Computed values

With HSE, we obtain for LiGaSi2O6 (space group #15) a cell volume per atom of 10.2 A^3/atom. Experiment gives LiGaSi2O6 (C2/c) a volume of 10.13 Å³/atom (diffraction).
Calculations on Cu2CdGeS3Se (space group Cm) with r²SCAN yield a cell volume per atom of 20.5 A^3/atom.
Calculations on La2ZnAg7 (space group #38) with PET-OMat-S (machine-learned potential) yield a cell volume per atom of 22.9 A^3/atom.
Calculations on Au2Zn2Al (space group Cmc21) with r²SCAN yield a cell volume per atom of 16.3 A^3/atom.
With GGA-PBEsol, we obtain for Cs2ThI6 (space group #225) a cell volume per atom of 46.7 A^3/atom.
Calculations on Mn3Sn (space group #225) with GGA-PBEsol (remark: not the ground state) yield a cell volume per atom of 13.7 A^3/atom. In experiments on Mn3Sn (P63/mmc), the volume is 15.77 Å³/atom (diffraction).
With r²SCAN, we obtain for FeCoPt6 (space group #225) a cell volume per atom of 14.6 A^3/atom.
Calculations on SrMgBi2 (space group I4/mmm) with MACE-MPA-0 (machine-learned potential) yield a cell volume per atom of 32.7 A^3/atom.
With r2SCAN+SOC, we obtain for YHfIr2 (space group #71) a cell volume per atom of 18.5 A^3/atom.
With r2SCAN+D3(BJ), we obtain for Br2ICl (space group #12) a cell volume per atom of 32.8 A^3/atom.
With r²SCAN, we obtain for Rb2K2AuBr2Cl (space group #10) a cell volume per atom of 37.9 A^3/atom.
With MACE-MPA-0 (machine-learned potential), we obtain for Fe2CuAl3 (space group #123) a cell volume per atom of 12.1 A^3/atom.